Computed values

1. trigonal CdMn3Te4 (P-3m1): PBE (remark: not the ground state) net spin moment 1.61 μ_B/atom
2. chalcopyrite ZnSnP2 (I-42d): HSE06@PBE calculated bandgap energy 1.68 eV; vs experiment: band gap 1.45 eV (298 K)
3. orthorhombic Al2InGaN3As (Amm2): r2SCAN+rVV10 (remark: doubtful: the k-mesh, or the interpolation on it, may be too coarse) density of states within about 0.4 eV of the Fermi energy 0.071 states/eV per atom
4. orthorhombic AgAuHg2Te2I2 (Pmc2_1): r2SCAN0 calculated bandgap energy 2.22 eV
5. In5PAs2Sb2 (R3m), (11-20) surface, 6.7 Å film: PBE average nearest-neighbour interatomic distance 2.699 angstrom, geometric slab thickness excluding atomic radii 5.326 angstrom, separation of the closest pair of atoms 2.545 angstrom
6. orthorhombic ordered AlP0.25As0.75 (Amm2): HSE06 calculated max. energy gap near E_F 2.019 eV, calculated energy gap between occupied and unoccupied states 2.019 eV
7. monoclinic HfZrTi2Se8 (P2/m), freestanding sheet, 1L: LDA (remark: doubtful: it includes the strain energy of another functional's geometry) ΔE_f -1.20 eV atom⁻¹
8. CaF2-type NiSi2, (110)-oriented surface, 5.7 Å thick: PBEsol average nearest-neighbour interatomic distance 2.317 angstrom, geometric slab thickness excluding atomic radii 3.928 angstrom, separation of the closest pair of atoms 2.289 angstrom
9. BaSrSi4 (I-4m2): PBEsol density of states within about 0.2 eV of the Fermi energy 0.293 states/eV per atom
10. rhombohedral PbSnSSe (R3m): PET-OMAD-S (machine-learned potential) ΔE_f -0.49 eV atom⁻¹
11. tetragonal Fe2Co3Ni3 (P-4m2): PBEsol lattice parameter a 3.507 angstrom, lattice parameter c 6.881 angstrom
12. trigonal YScInN3 (P3m1), (11-20)-oriented surface, 6.7 Å thick: PET-OMAD-S+D3(BJ) (machine-learned potential) surface energy γ 2.58 J m⁻²
13. Si2CGe (R3m): PBE volume per atom 15.3 A^3/atom
14. PbCdSeTe (R3m), (11-20) surface, 4.3 Å film: PBE (remark: doubtful: it includes the strain energy of another functional's geometry) surface energy γ 0.09 J m⁻²
15. trigonal Ga4Te2SeS (P3m1): PBE+D3(BJ) lattice parameter a 3.897 angstrom, lattice parameter c 16.13 angstrom
16. orthorhombic ordered Hf0.75Zr0.25N (Imm2): LDA lattice parameter a 3.111 angstrom, cell length b 10.73 angstrom, lattice parameter c 5.390 angstrom, D_calc 12.60 g cm⁻³, average nearest-neighbour interatomic distance 2.232 angstrom, separation of the closest pair of atoms 2.227 angstrom
17. cubic Cu2O (Pn-3m), nitrogen dopant on an oxygen site, on 1 of 8 sublattice sites: PBEsol+D3(BJ) (remark: doubtful: it includes the strain energy of another functional's geometry) ΔE_sub 2.18 eV
18. orthorhombic Ge2N2O (Cmc2_1): HSE06@PBE calculated bandgap energy 3.84 eV
19. 6H-ZnS (P63mc), neutral Zn vacancy (site 3 of 3), 36-atom cell: B3LYP calculated max. energy gap near E_F 2.793 eV, calculated energy gap between occupied and unoccupied states 0.000 eV; vs experiment: undoped ZnS (6H, P63mc): band gap 3.84 eV
20. trigonal ordered WS1.5Se0.5 (P3m1), neutral selenium-on-tungsten antisite defect (next to 6 S), 24-site supercell: HSE06 (remark: doubtful) calculated max. energy gap near E_F 0.649 eV
21. trigonal ordered In0.5Ga0.5Se (P-3m1): r2SCAN+D3(BJ) ΔE_f -0.64 eV atom⁻¹
22. hexagonal TiSe (P6_3/mmc): SevenNet-l3i5 (machine-learned potential) volume per atom 17.3 A^3/atom; vs experiment: volume 17.06 Å³/atom (diffraction)
23. rock-salt CsCl, (001)-oriented surface, 10.3 Å thick: r2SCAN+D3(BJ) valence band maximum below the vacuum level 6.10 eV; vs experiment: CsCl (Pm-3m): ionisation energy 7.71 eV (photoelectric threshold)
24. orthorhombic NiGe, (001)-oriented surface, 8.6 Å thick: PBE (remark: doubtful: it includes the strain energy of another functional's geometry) surface energy γ 1.40 J m⁻²
25. trigonal In4TeSeS2 (P3m1), arsenic dopant on a selenium site, on 1 of 4 sublattice sites: PBE+D3(BJ) lattice parameter a 4.058 angstrom, lattice parameter c 16.36 angstrom, mean dopant–neighbour distance over the 3 closest atoms 2.609 angstrom, per-atom volume change ΔV/V_0 -0.740 %
26. tetragonal Hf2Ga (I4/mcm), neutral gallium-on-hafnium antisite defect, hafnium-rich, 24 atoms/cell: PBE defect formation energy 1.84 eV
27. tetragonal CSiO4 (I4_1md), arsenic dopant on an oxygen site (1-fold site), on 1 of 16 sublattice sites: HSEsol calculated max. energy gap near E_F 2.178 eV, calculated energy gap between occupied and unoccupied states 0.389 eV, total spin magnetic moment of the cell 0.987 μB, largest on-site spin moment 0.284 μB
28. rhombohedral CdHgSeTe (R3m), (11-20)-oriented surface, 6.7 Å thick: HSE06+D3(BJ) valence band maximum below the vacuum level 5.73 eV
29. PtPdGeSi (Pmn21): r2SCAN ΔE_f -0.55 eV atom⁻¹
30. cubic Li8S3O (Pm-3m), arsenic dopant on an oxygen site, on 1 of 4 sublattice sites: r2SCAN (remark: doubtful: it includes the strain energy of another functional's geometry) ΔE_sub 4.33 eV
31. monoclinic TaVO5 (P2_1/m), (010)-oriented surface, 5.6 Å thick: LDA (remark: doubtful: it includes the strain energy of another functional's geometry) surface energy γ 0.75 J m⁻²
32. trigonal Ta2Mo2SSe7 (P3m1), neutral tantalum vacancy (next to 3 S and 3 Se), 36-atom supercell, referenced to the pure elements: PBE+D3(BJ) defect formation energy 4.23 eV